Calculated properties

formula & symmetry & case & theory & remark & result & measured \\
\hline
TiTaCo5Pt & Pmm2, orthorhombic & - & PBEsol & without LO-TO splitting & top zone-centre optical mode 286 cm-1 & - \\
Cs4AuI2Cl & P-1, triclinic & - & PBEsol & doubtful & hole effective mass (harmonic mean over directions) 2.544 m_e & - \\
In2Sn7 & P-31m, trigonal & +1% biaxial strain in the (0001) plane & r2SCAN & doubtful & energy relative to the unstrained structure 2.051 meV per atom & - \\
quaternary Heusler CrFeCoGe & F-43m, cubic & - & MACE-MPA-0 (machine-learned potential) & - & frequency of the lowest Γ-point optical mode (negative values denote imaginary frequencies) 172.3 cm-1 & - \\
ZnInPO & Pmc21, orthorhombic & -1.5% uniaxial strain along [100] & v2-sregTM & - & calculated energy gap 0.00 eV & - \\
Fe2PtNiN & P4/mmm, tetragonal & - & PBEsol & - & average volume per atom 10.9 Å3/atom & - \\
Pt3AgIn2 & P4/mmm, tetragonal & - & PBEsol & - & E_form -0.28 eV per atom & - \\
CH4N2Se & Pmc21 & +5.4% shear strain between [100] and [001] & LDA & - & hole effective mass (harmonic mean over directions) 0.975 m_e; energy relative to the unstrained structure 0.240 meV per atom & - \\
Sc6CoNi & Pmmm, orthorhombic & - & r2SCAN & - & total magnetic moment per atom 0.56 μ_B/atom & - \\
Mg3HgTeSe3 & Ima2, orthorhombic & - & PBEsol+D3(BJ) & doubtful: it includes the strain energy of another functional's geometry & E_form -0.83 eV per atom & - \\
BaSmPt4 & F-43m, cubic & - & PBEsol+SOC & - & density of states within about 0.2 eV of the Fermi energy 2.360 states/eV per atom; largest local spin magnetic moment μ_spin 5.409 μB; magnitude of the largest atomic orbital magnetic moment 2.160 μB & - \\
germanium(IV) selenide & R-3m, rhombohedral & - & rev-vdW-DF2 & - & average volume per atom 23.4 Å3/atom & - \\
PtPd3Fe4 & I4/mmm, tetragonal & spins alternating (100) planes & PBEsol & - & average volume per atom 13.2 Å3/atom & - \\
γ-trisilicon tetranitride & - & +3% biaxial strain in the (111) plane & PBEsol & - & threshold energy for strong absorption (10 per micrometer) 5.273 eV; R(589 nm) 17.39 %; RI at 589 nm 2.431; k at 589 nm 0.000; RI at 193 nm 3.248; k at 193 nm 0.612 & unstrained Si3N4 (amorphous): refractive index 2.05 \\
CoF3 & Pm-3m & - & MACE-MPA-0 (machine-learned potential) & - & longitudinal sound velocity vl (polycrystalline) 5.651 km s⁻¹; S-wave velocity of the polycrystalline material 2.929 km s⁻¹; Debye temperature (elastic) 400.5 K & - \\
Tl2WBr6 & Fm-3m, cubic & -1% biaxial strain in the (111) plane & r2SCAN+SOC & - & average volume per atom 30.4 Å3/atom & - \\
AlGaSSe2 & Imm2 & - & vdW-DF-cx & doubtful: it includes the strain energy of another functional's geometry & E − E(Pmm2 ordering) 0.480 meV per atom & - \\
MnFe2Si & Fm-3m & +1.5% biaxial strain in the (001) plane & PBEsol & - & total magnetic moment per atom 0.75 μ_B/atom & unstrained MnFe2Si (Fm-3m): saturation moment per atom 0.55 μB (polycrystal, 3 K, vibrating sample magnetometry) \\
Zr2Pt2Se5Te3 & Pm, monoclinic & - & r2SCAN+rVV10 & doubtful: it includes the strain energy of another functional's geometry & E_form -0.82 eV per atom & - \\
K3SiH7 & P4/mbm, tetragonal & - & HSE06@PBE & - & calculated energy gap 4.05 eV & - \\
ZrIrAs & P42/mmc, tetragonal & - & PBEsol & - & average volume per atom 19.3 Å3/atom & - \\
Co2FeNi3 & P4/mmm, tetragonal & - & MEAM (force field) & - & average volume per atom 11.2 Å3/atom & - \\
Zr4Pt2NiPd & P1, triclinic & P1 order with 67% unlike pairs & PET-OMat-S (machine-learned potential) & - & Hill shear modulus 45.01 GPa; Young's modulus (Voigt–Reuss–Hill average) 122.5 GPa; Γ-point frequency of the computational cell's topmost phonon branch 205.9 cm-1; E − E(Pm ordering) -1.627 meV per atom; Poisson's ratio (Voigt–Reuss–Hill average) 0.361; longitudinal sound velocity vl (polycrystalline) 4.493 km s⁻¹ & - \\
C8H5ClN4 & P-1, triclinic & - & PBEsol+D3(BJ) & - & hole effective mass (harmonic mean over directions) 2.055 m_e & - \\
PoBiBr & P3m1, trigonal & - & vdW-DF-cx & - & average volume per atom 34.5 Å3/atom & - \\
Y2PdZn & P4/mmm, tetragonal & - & SevenNet-l3i5 (machine-learned potential) & - & average volume per atom 22.5 Å3/atom & - \\
NbSCl2 & C2 & - & PET-OMAD-S+D3(BJ) (machine-learned potential) & - & E_form -1.16 eV per atom & - \\
Hf2Ti2SnS10 & C2/m & +2.4% biaxial strain in the (100) plane & rev-vdW-DF2 & - & electron effective mass m* 0.70 m_e & - \\
NbMoSe4 & Cmm2, orthorhombic & - & PBEsol+DMFT & - & maximum dynamically screened moment of a d shell in the paramagnetic state 0.201 μB; largest instantaneous d-shell magnetic moment 1.780 μB; effective mass enhancement 1.136 & - \\
FeCoB2 & Amm2, orthorhombic & - & r2SCAN+rVV10 & doubtful: it includes the strain energy of another functional's geometry & E_form -0.26 eV per atom & - \\
SrY3Mg4 & P4/mmm & - & HISS & - & average volume per atom 30.0 Å3/atom & - \\
WSe3O12 & C2, monoclinic & -2% uniaxial strain along [001] & PBEsol & doubtful: the gap is so narrow that the bands may be crossed or inverted & calculated minimum direct energy gap 0.100 eV & - \\